DFT results

When cubic BAs is calculated with PBEsol, the heat of formation is 0.0 eV per atom.

When tetragonal RbPb$_{2}$Br$_{5}$ [I4/mcm] is calculated with rVV10, the heat of formation is -1.2 eV per atom.

When hexagonal CrH [P63/mmc] is calculated with PBEsol, the mean atomic volume is 7 Å³ per atom.

We ran r2SCAN on K4Ge(P2S6)2 [C2/c] and found that its a is 12.310 angstrom, its lattice parameter b is 7.940 angstrom, its lattice parameter c is 23.455 angstrom and its unit-cell angle β is 100.41 degrees.

When L12 NbRh$_{3}$ is calculated with r2SCANh, the mean atomic volume is 14 Å³ per atom. As measured, it has a volume of 14.34 Å³/atom (diffraction).

When LaOs2 [P63/mmc] is calculated with vdW-DF3-opt2, the a is 5.345 angstrom and the lattice parameter c is 9.222 angstrom. In experiments on it, a = 5.419, c = 9.083 Å (MgZn2 type (C14)).

We ran r2SCAN+rVV10 on delafossite AgGaO$_{2}$ [R$\bar{3}$m] and found that its mean atomic volume is 12 Å³ per atom. In the lab, AgGaO2 (Pna21) shows a volume of 13.59 Å³/atom (293 K, diffraction).

We ran revPBE on ilmenite NiTiO$_{3}$ and found that its highest zone-centre mode frequency (LO/TO splitting included) is 679 cm-1.

We ran revPBE+D3 on 6H-perovskite Ba$_{3}$ZnSb$_{2}$O$_{9}$ and found that its mean atomic volume is 15 Å³ per atom. In the lab, it shows a volume of 14.29 Å³/atom (diffraction).

When rock-salt RbBr [Fm$\bar{3}$m] is calculated with optB88-vdW, the longitudinal velocity of sound is 2.72 km s⁻¹, the speed of sound (shear) is 1.46 km s⁻¹ and the Debye temperature θ$_{D}$ is 131 K. In the lab, RbBr (Fm-3m) shows a longitudinal speed of sound of 2.585 km/s (rock salt, single crystal, 295 K, Hill average of single-crystal constants, ultrasonic pulse), a transverse speed of sound of 1.37 km/s (B1, polycrystal) and a Debye temperature of 131 K (calorimetric, limit T to 0 K).

We ran vdW-DF3-opt2 on forsterite (Mg$_{2}$SiO$_{4}$) and found that its heat of formation is -3.0 eV per atom. When it is measured, the formation enthalpy is -2173 kJ/mol (forsterite, 298.15 K).

We ran r2SCAN+D4 on Mn$_{5}$Si$_{3}$O$_{12}$ garnet and found that its heat of formation is -2.5 eV per atom.